We ran PBEsol on a 2D form of Hf2 S3 Se5 Sn2 and found that its unit-cell parameter a is 3.708 Å, its b is 12.87 Å, its average nearest-neighbour interatomic distance is 2.596 Å and its vertical distance between the top and bottom atoms is 3.476 Å.
We ran PBE on C2 Si3 in Imm2 and found that its unit-cell parameter a is 2.854 Å, its b is 2.885 Å, its lattice constant c is 29.80 Å, its ρ is 2.931 g cm⁻³, its average nearest-neighbour interatomic distance is 1.971 Å and its shortest bond length from Si to its first coordination sphere is 1.831 Å.
Measurements on Ni3S2 (R32) find a = 5.745, c = 7.139 Å and a density of 5.867 g/cm³ (heazlewoodite, rhombohedral, 298 K). When Ni3S2 in R32 is calculated with PBE, the unit-cell parameter a is 5.726 Å, the lattice constant c is 7.135 Å, the ρ is 5.906 g cm⁻³ and the average nearest-neighbour interatomic distance is 2.255 Å.
We ran PBE on Co1 Mn1 Ni1 in P3m1 and found that its unit-cell parameter a is 3.994 Å, its lattice constant c is 2.447 Å, its ρ is 8.478 g cm⁻³ and its average nearest-neighbour interatomic distance is 2.410 Å.
When Al3 Hf1 Ni3 Zr2 in Amm2 (+1.5% biaxial strain in the (001) plane) is calculated with PBE, the unit-cell parameter a is 3.560 Å, the b is 12.06 Å, the lattice constant c is 6.797 Å, the ρ is 7.034 g cm⁻³, the average nearest-neighbour interatomic distance is 2.581 Å and the shortest bond length from Hf to its first coordination sphere is 2.737 Å.
We ran PBE on Al1 In2 Sb3 in P3m1 and found that its unit-cell parameter a is 4.595 Å, its lattice constant c is 22.53 Å, its ρ is 5.013 g cm⁻³ and its average nearest-neighbour interatomic distance is 2.781 Å.
We ran PBE+D3(BJ) on S4 Ti1 Zr1 in P-3m1 and found that its unit-cell parameter a is 3.512 Å, its lattice constant c is 11.23 Å, its ρ is 3.700 g cm⁻³ and its average nearest-neighbour interatomic distance is 2.488 Å.
We ran PBE on LiTl2Bi3Se6 in C2/m (+0.75% biaxial strain in the (010) plane) and found that its unit-cell parameter a is 14.84 Å, its b is 4.247 Å, its lattice constant c is 12.46 Å, its ρ is 7.195 g cm⁻³, its average nearest-neighbour interatomic distance is 2.980 Å and its shortest bond length from Tl to its first coordination sphere is 3.202 Å.
When TaVN2 in P-6m2 is calculated with PBE, the unit-cell parameter a is 2.869 Å, the lattice constant c is 5.545 Å, the ρ is 10.92 g cm⁻³ and the average nearest-neighbour interatomic distance is 2.136 Å.
Experimentally, unstrained ZrO2 (tetragonal, P42/nmc) has a = 5.11 Å (face-centred fluorite-type cell) and a density of 6.09 g/cm³ (ceramic, Y2O3-stabilised). When t-zirconium oxide (+1.5% biaxial strain in the (001) plane) is calculated with PBE, the unit-cell parameter a is 3.677 Å, the lattice constant c is 5.250 Å, the ρ is 5.765 g cm⁻³, the average nearest-neighbour interatomic distance is 2.094 Å, the shortest bond length from Zr to its first coordination sphere is 2.094 Å and the d_max from Zr to its first coordination shell is 2.094 Å.
When Cu1 Mg1 O6 Zn4 in P3m1 (+1.5% biaxial strain in the (0001) plane) is calculated with PBE, the unit-cell parameter a is 3.328 Å, the lattice constant c is 15.56 Å, the ρ is 4.954 g cm⁻³, the average nearest-neighbour interatomic distance is 2.002 Å, the shortest bond length from O to its first coordination sphere is 1.990 Å and the d_max from O to its first coordination shell is 2.048 Å.
As measured, RuAl (Pm-3m) has a = 2.992 Å (diffraction) and a density of 7.87 g/cm³ (CsCl type (B2), theoretical density). We ran r2SCAN on B2 ruthenium monoaluminide and found that its unit-cell parameter a is 2.982 Å, its ρ is 8.019 g cm⁻³ and its average nearest-neighbour interatomic distance is 2.583 Å.
We ran PBEsol on N2 Ti1 Zr1 in P2/m (+1.2% uniaxial strain along [001]) and found that its unit-cell parameter a is 5.360 Å, its b is 3.093 Å, its lattice constant c is 10.43 Å, its ρ is 6.520 g cm⁻³, its average nearest-neighbour interatomic distance is 2.170 Å and its shortest bond length from Ti to its first coordination sphere is 2.117 Å.
When CuInS2 (I-42d) is measured, a = 5.51 Å (chalcopyrite) and the density is 4.78 g/cm³ (roquesite, calculated from cell, X-ray cell). We ran PBE on roquesite (copper indium disulfide) and found that its unit-cell parameter a is 5.580 Å, its lattice constant c is 11.24 Å, its ρ is 4.603 g cm⁻³, its average nearest-neighbour interatomic distance is 2.380 Å, its shortest bond length from Cu to its first coordination sphere is 2.335 Å and its d_max from Cu to its first coordination shell is 2.335 Å.
We ran PBEsol on As3 Ga5 In1 Sb3 in Cm and found that its unit-cell parameter a is 15.66 Å, its b is 4.206 Å, its lattice constant c is 10.01 Å, its ρ is 5.514 g cm⁻³, its average nearest-neighbour interatomic distance is 2.521 Å and its lattice angle β of the conventional cell is 105.8 °.
We ran PBE+D3(BJ) on P2 Te3 in Pnma and found that its unit-cell parameter a is 10.29 Å, its b is 3.838 Å, its lattice constant c is 12.94 Å, its ρ is 5.783 g cm⁻³, its average nearest-neighbour interatomic distance is 2.564 Å and its shortest bond length from Te to its first coordination sphere is 2.544 Å.